{"formula": "SrNiSn2Ge", "sg": "I4mm", "xc": "SG4", "density of states within about 0.2 eV of the Fermi level [states/eV per atom]": 0.298}
{"formula": "MgPdAu6", "sg": "I4/mmm", "case": "-0.8% biaxial strain in the (001) plane", "xc": "PET-OMat-S (machine-learned potential)", "energy relative to the unstrained cell [meV/atom]": 0.643, "mean in-plane stress, positive in tension [GPa]": -0.774}
{"formula": "KCd2Mg2As3", "sg": "No. 166", "xc": "r²SCAN", "volume [Å³ per atom]": 25.8}
{"formula": "Pb3SSe2", "sg": "No. 164", "case": "biaxial ε∥ = +0.75%, (0001) plane", "xc": "PET-MAD-S 1.6 (machine-learned potential)", "energy relative to the unstrained cell [meV/atom]": 0.605, "mean in-plane stress, positive in tension [GPa]": 0.449}
{"formula": "CaMnSb2", "sg": "No. 129", "case": "(001) biaxial strain, ε∥ = +3%, ε⊥ = 0", "xc": "AM05", "largest spin moment on one atom [μB]": 4.031}
{"formula": "TiFe2Si3", "sg": "Cmmm", "xc": "MS-B86bl", "energy of formation [eV per atom]": -0.20}
{"formula": "corundum-type Mg4Ta2O9", "sg": "No. 165", "case": "biaxial ε∥ = -0.75%, (0001) plane", "xc": "MACE-MPA-0 (machine-learned potential)", "volume [Å³ per atom]": 11.1, "expt.": "unstrained Mg4Ta2O9 (P-3c1): volume = 10.82 Å³/atom (diffraction)"}
{"formula": "TiIrCu4", "sg": "F-43m", "case": "-1.2% biaxial strain in the (001) plane", "xc": "PET-OMat-S (machine-learned potential)", "energy relative to the unstrained cell [meV/atom]": 3.520, "mean in-plane stress, positive in tension [GPa]": -3.755}
{"formula": "C12H8O2S", "sg": "No. 15", "case": "pressurized to 1.5 GPa", "xc": "HSE06+D3", "longest distance from O to its first shell of neighbours [Å]": 1.434, "change in volume [%]": -9.254}
{"formula": "VFe2Pd6", "sg": "No. 69", "case": "-1% [001] uniaxial strain", "xc": "r²SCAN", "remark": "doubtful", "net moment [μB per atom]": 0.62}
{"formula": "Hg8SeTe7", "sg": "Pmm2", "xc": "LDA", "remark": "doubtful: it includes the strain energy of another functional's geometry", "energy of formation [eV per atom]": -0.15}
{"formula": "In2AgSb", "sg": "No. 123", "xc": "LDA", "density of states within about 0.2 eV of the Fermi level [states/eV per atom]": 0.452, "mean Fermi velocity [10⁵ m/s]": 9.421}